{"compound": "rock-salt NaCl", "space_group": "Fm-3m", "method": "r²SCAN", "electron effective mass [m₀]": 0.40}
{"compound": "WSe2", "system": "2D sheet, 180°-twisted bilayer, Se-on-Se stacking", "method": "DFT-LDA", "ionisation energy [eV]": 5.4}
{"compound": "SrFeO2", "space_group": "P4/mmm", "method": "GGA-PBE", "mean density of states in a window of roughly ±0.4 eV centred on EF [states/eV per atom]": 0.472, "spin polarization ratio near the Fermi energy [%]": -60.50, "maximum local spin moment [μB]": 2.664, "experimental value": "ordered moment 3.6 μB (for Fe, at 10 K, by neutron diffraction, on a powder)"}
{"compound": "WS2", "system": "2D sheet, 180°-twisted bilayer, S-on-S stacking", "method": "HSE", "theoretical band-gap energy [eV]": 2.3}
{"compound": "PdPtNi2Zn4", "space_group": "Pmmm", "system": "2:2 superlattice", "method": "GGA-PBE", "mean density of states in a window of roughly ±0.4 eV centred on EF [states/eV per atom]": 0.315}
{"compound": "Sb2SSeI2", "space_group": "Pmn21", "method": "optB88-vdW", "theoretical band-gap energy [eV]": 1.4}
{"compound": "NaBiTe2", "space_group": "I41/amd", "method": "PET-OMat-S (machine-learned potential)", "formation enthalpy [eV per atom]": -0.5}
{"compound": "BaLaAl2Si2", "space_group": "P6mm", "system": "1:1 superlattice", "method": "r²SCAN", "mean density of states in a window of roughly ±0.4 eV centred on EF [states/eV per atom]": 0.478}
{"compound": "Cs2AgBi", "space_group": "Cmcm", "method": "GGA-PBE", "hole eff. mass (directional harmonic avg.) [m₀]": 1.512}
{"compound": "vacancy-ordered double perovskite Cs2WCl6", "space_group": "Fm-3m", "method": "r²SCAN", "remark": "doubtful", "mean density of states in a window of roughly ±0.4 eV centred on EF [states/eV per atom]": 0.811}
{"compound": "InNaO", "space_group": "P4/mmm", "method": "GGA-PBE", "volume per atom [A^3/atom]": 18}
{"compound": "BiSbSeTe2", "system": "sheet, two layers, turned 180°, Te over Se", "method": "HSE06@PBE", "remark": "doubtful", "ionisation energy [eV]": 5.6}